Calculated properties

GeSiAs2Cl2 (C2, no. 5), under biaxial strain of +0.75% in the (001) plane | PBE+D3(BJ) | volume 29.5 Å³ per atom
BiCrO3 (R32), -3% uniaxial strain along [0001] | r2SCAN | volume 12.7 Å³ per atom [experiment: unstrained BiCrO3 (C2/c): volume 11.77 Å³/atom (50 K, diffraction)]
CrSi2 (P6422), -1.2% uniaxial strain along [0001] | r2SCAN | volume 11.5 Å³ per atom [experiment: unstrained CrSi2 (P6422): volume 12.02 Å³/atom (diffraction)]
TaWC2 (C2/m), -1.5% biaxial strain in the (001) plane | PBEsol | volume 10.5 Å³ per atom
WNbP2Br2 (P-6m2, no. 187), under biaxial strain of -0.8% in the (0001) plane | rev-vdW-DF2 | volume 19.1 Å³ per atom
Ga3P2As (Cc, no. 9), under biaxial strain of -3% in the (001) plane | PBEsol | volume 19.9 Å³ per atom
Na2HgI4 (sodium mercury iodide) (I-4, no. 82) | PBEsol | volume 41.7 Å³ per atom
RuNiSi (ruthenium nickel silicide) (F-43m, no. 216) | PET-OMat-S (machine-learned potential) | volume 14.0 Å³ per atom
Sn2CO6 (C222, no. 21) | PET-OMat-S (machine-learned potential) | volume 16.8 Å³ per atom
ordered In0.8Ga0.2P (Imm2, no. 44), uniaxial strain ε = -3.6% along [001] | MACE-MPA-0 (machine-learned potential) | volume 25.3 Å³ per atom
zinc-blende HfC (F-43m, no. 216), uniaxial strain ε = -1.5% along [001] | PET-OMat-S+D3(BJ) (machine-learned potential) | volume 15.6 Å³ per atom
Li8VO6 (lithium vanadium oxide) (R-3, no. 148) | PET-OMat-S (machine-learned potential) | volume 8.4 Å³ per atom